DFT results

Ru2CoNiAl4 (R-3m), neutral Ni-on-Co antisite, 32-atom cell by DFT (PBEsol) (remark: doubtful) => N(E) within ~0.4 eV of EF 0.241 states/eV per atom
lanthanum platinum silicide (LaPt3Si) (Pmm2, No. 25) by r2SCAN meta-GGA => N(E) within ~0.4 eV of EF 0.487 states/eV per atom
Ga4Al2N3As3 (P3m1) by DFT (PBEsol) => N(E) within ~0.4 eV of EF 0.093 states/eV per atom
MgGePb2N4 (I-4, No. 82), neutral Pb vacancy (site 1 of 2), 32-atom cell by DFT (PBE) => N(E) within ~0.4 eV of EF 0.206 states/eV per atom
fluorite-type cobalt disilicide, Si-site Ga, 1 in 16 by revPBE => N(E) within ~0.4 eV of EF 0.405 states/eV per atom
intermetallic ThNi (Pnma, No. 62), Ni-site Mn (site 2 of 2), 1 in 16 by DFT (PBEsol) => N(E) within ~0.4 eV of EF 0.943 states/eV per atom
TiSi (titanium monosilicide) (Cmmm, No. 65), neutral Si-on-Ti antisite, 32-atom cell by BLYP => N(E) within ~0.4 eV of EF 0.612 states/eV per atom
hafnium niobium aluminum carbide (HfNbAlC) (P-3m1, No. 164) by r²SCAN+SOC => N(E) within ~0.4 eV of EF 0.327 states/eV per atom
Ge3C (C2/m, No. 12), Ge-site Sb (4-fold site), 16.7% Sb by DFT (PBEsol) => N(E) within ~0.4 eV of EF 0.170 states/eV per atom
cubic spinel CoV2O4 by r2SCAN meta-GGA => N(E) within ~0.4 eV of EF 0.555 states/eV per atom, DOS spin polarization near EF 80.70 %, largest on-site spin moment 2.412 Bohr magnetons; vs experimental value: ordered moment = 2.89 μB (cubic spinel, for Co, 5 K, neutron powder diffraction)
Ti2VCN2 (P3m1, No. 156) by r2SCAN meta-GGA => N(E) within ~0.4 eV of EF 0.444 states/eV per atom
TaS2 (tantalum disulfide), Ta-site Bi in a sheet, 1 in 12 by DFT (PBE) => N(E) within ~0.4 eV of EF 0.417 states/eV per atom
intermetallic ZnAl6 (R-3m, No. 166), neutral interstitial N, 28-atom cell by r2SCAN meta-GGA => N(E) within ~0.4 eV of EF 0.331 states/eV per atom
TaSi5C6 (P3m1, No. 156), Si-site Ga (site 4 of 5), 1 in 20 by r²SCAN+rVV10 => N(E) within ~0.4 eV of EF 0.161 states/eV per atom
niobium molybdenum germanide (NbMoGe4) (Pmc2_1, No. 26), Ge-site Sn (site 1 of 4), 6.25% Sn by DFT (PBEsol) => N(E) within ~0.4 eV of EF 0.383 states/eV per atom
fluorite-type LuH2 (Fm-3m) by r²SCAN+rVV10 => N(E) within ~0.4 eV of EF 0.182 states/eV per atom
intermetallic Pt3Fe (P4/mmm, No. 123), Fe-site Al, 1 in 8 by DFT-LDA => N(E) within ~0.4 eV of EF 0.955 states/eV per atom, DOS spin polarization near EF -2.85 %, total magnetic moment per cell 4.133 Bohr magnetons, largest on-site spin moment 3.079 Bohr magnetons
Pt4GeSi3 (Pmn21) by DFT (PBEsol) => N(E) within ~0.4 eV of EF 0.258 states/eV per atom
Si4GeC3 (P-43m) by DFT (PBE) (remark: doubtful) => N(E) within ~0.4 eV of EF 0.118 states/eV per atom
intermetallic Th5Bi3 (P6_3/mcm, No. 193) by DFT (PBEsol) => N(E) within ~0.4 eV of EF 1.226 states/eV per atom
ordered SnS1.75Te0.25 (P3m1, No. 156), Sn-site Al (site 4 of 4), 25% Al by DFT-LDA => N(E) within ~0.4 eV of EF 0.302 states/eV per atom
MAX-phase Ti2GaC, C-site B, 25% B by revPBE => N(E) within ~0.4 eV of EF 0.457 states/eV per atom
TiSnS2Te2 (P3m1, No. 156), neutral Te vacancy (next to 3 Ti), 24-atom cell by DFT (PBE) => N(E) within ~0.4 eV of EF 0.609 states/eV per atom
NbMoS3Se (P3m1, No. 156), S-site P (site 1 of 3), 1 in 12 by r2SCAN meta-GGA (remark: doubtful: the cells may differ in a second way, such as a distortion that only some of them made, so their differences needn't come from the stated change) => N(E) within ~0.4 eV of EF 0.407 states/eV per atom
Ni3Sn (P63/mmc) by DFT (PBEsol) => N(E) within ~0.4 eV of EF 0.746 states/eV per atom
HfMoCO (P3m1, No. 156) by DFT (PBE) => N(E) within ~0.4 eV of EF 0.463 states/eV per atom
Hg2Sb2Te5 (P-3m1, No. 164) by PBE+D3(BJ) => N(E) within ~0.4 eV of EF 0.326 states/eV per atom
niobium chromium aluminum carbide (NbCrAlC) (P6_3mc, No. 186) by DFT (PBE) => N(E) within ~0.4 eV of EF 0.579 states/eV per atom
titanium niobium tantalum carbide (Ti2NbTa2C5) (R3m, No. 160), Ti-site W (site 1 of 2), 25% W by DFT (PBEsol) => N(E) within ~0.4 eV of EF 0.323 states/eV per atom
niobium tungsten molybdenum silicide (NbWMoSi6) (I4mm, No. 107), neutral Si vacancy (next to 4 Mo, 5 Si and 1 W), 36-atom cell by rSCAN => N(E) within ~0.4 eV of EF 0.322 states/eV per atom
rock-salt yttrium antimonide, Y-site Hf, 1 in 16 by DFT (PBEsol) => N(E) within ~0.4 eV of EF 0.192 states/eV per atom
hafnium zirconium tantalum selenide (HfZrTaSe6), neutral Se vacancy (next to 2 Hf and 1 Ta) in a sheet, 27-atom cell by DFT (PBEsol) => N(E) within ~0.4 eV of EF 0.434 states/eV per atom